Hg₄S₂SeTe in P4̄m2, tetragonal, +3.6% biaxial strain in the (110) plane, other dimensions held / GGA-PBEsol / calculated band gap Eg 0.00 eV
Ruddlesden–Popper O₇Sr₃Ti₂ in I4/mmm, tetragonal, -1% biaxial strain in the (001) plane / rigid-ion Morse (force field) / energy relative to the unstrained structure 1.812 meV per atom / average in-plane stress (tensile positive) -2.252 GPa
CoIr₃O₁₂Rb₆ in R3̄, rhombohedral / PBE+U / a-axis length 11.42 Å / lattice constant c 10.49 Å
1T-hafnium(IV) sulfide in P3̄m1, trigonal / r2SCAN+rVV10 / cell volume per atom 22.4 Å³ per atom
titanium(III) nitride / DFT-LDA / cell volume per atom 9.1 Å³ per atom [expt.: volume = 9.51 Å³/atom (diffraction)]
ZrMoN2 in P-3m1 / GGA-PBEsol / wavenumber of the lowest-lying optical phonon at the Brillouin zone centre (negative if imaginary) 179.6 cm-1
GeO₈Si₂Sn in Pm, monoclinic / GGA-PBEsol / ΔHf -2.20 eV atom⁻¹
CuNiTi₂ in P2₁/m, monoclinic / DFT-LDA / wavenumber of the lowest-lying optical phonon at the Brillouin zone centre (negative if imaginary) 120.4 cm-1
TiWCN in R3m / r²SCAN / DOS near EF (about ±0.2 eV) 0.313 states/eV per atom / average electron speed at the Fermi level 6.494 10⁵ m/s
ZrNiGe2 in Pmn21, -1% biaxial strain in the (010) plane / GGA-PBEsol / distance from zirconium to the furthest atom in its first coordination sphere 3.167 Å / relative change in the (010) interplanar spacing 1.096 %
InLuV in Fmm2, orthorhombic, +0.75% biaxial strain in the (010) plane / GGA-PBEsol / a-axis length 4.850 Å / b 4.810 Å / lattice constant c 10.71 Å / ρ 9.059 g/cc / average distance from each atom to its closest neighbor 2.894 Å / minimum first-shell coordination distance d_min of Lu 2.963 Å
Al₂MgO₆Zr in P4/mmm, tetragonal / GGA-PBEsol / calculated smallest valence-to-conduction band gap at the same k-point 2.678 eV
fluorite-type PtAl2 in Fm-3m / r²SCAN / ΔHf -0.98 eV atom⁻¹ [expt.: formation enthalpy = -252 kJ/mol (quoted from the de Boer and Pretorius compilations)]
SSeZr, isolated sheet, +1.6% biaxial strain in its plane / GGA-PBEsol / calculated smallest valence-to-conduction band gap at the same k-point 1.231 eV
wurtzite BeO in P63mc, +3% uniaxial strain along [11-20] / GGA-PBEsol / energy relative to the unstrained structure 6.887 meV per atom / σ_uniaxial (tensile > 0) 10.74 GPa
Al3PAs2 in I-4m2 / r2SCAN+rVV10 / G_VRH 46.79 GPa / Young's modulus (Voigt–Reuss–Hill average) 118.1 GPa / second-order elastic constant C11 154.5 GPa / second-order elastic constant C12 32.47 GPa / second-order elastic constant C13 61.62 GPa
C₇Si₆Ti in R3m, rhombohedral, +1.5% biaxial strain in the (0001) plane, other dimensions held / GGA-PBEsol / direction-averaged hole mass mh (harmonic mean) 3.237 m0 / energy relative to the unstrained structure 7.995 meV per atom / average in-plane stress (tensile positive) 7.818 GPa
NiPtSi₂ in Pmn2₁, orthorhombic / LAK / DOS near EF (about ±0.2 eV) 0.246 states/eV per atom
ordered Hf₀.₂₅Ti₀.₇₅Si₂ in Imm2, orthorhombic / MACE-MPA-0 (machine-learned potential) / G_VRH 104.0 GPa / Young's modulus (Voigt–Reuss–Hill average) 253.9 GPa
Co3Cu in P-6m2 / GGA-PBEsol (remark: doubtful: it includes the strain energy of another functional's geometry) / ΔHf 0.08 eV atom⁻¹
Ag₄Sc in I4/m, tetragonal, at 6 GPa / PET-OMat-S (machine-learned potential) / cell volume per atom 17.2 Å³ per atom [expt.: Ag4Sc (I4/m) at ambient pressure: volume = 17.58 Å³/atom (diffraction)]
CoNiRu₂Si₈ in P4mm, tetragonal, at 12 GPa / SCAN / calculated band gap Eg 0.00 eV
Pt4Ni2Ge2Si in Amm2, -3% biaxial strain in the (001) plane / GGA-PBEsol / DOS near EF (about ±0.2 eV) 0.231 states/eV per atom / energy relative to the unstrained structure 20.50 meV per atom / average in-plane stress (tensile positive) -7.555 GPa
CdSSeZn in P3m1, trigonal / GGA-PBEsol / calculated band gap Eg 0.47 eV [expt.: Cd0.5Zn0.5S0.5Se0.5 (wurtzite, P63mc): band gap = 2.43 eV (film, 300 K, optical transmission)]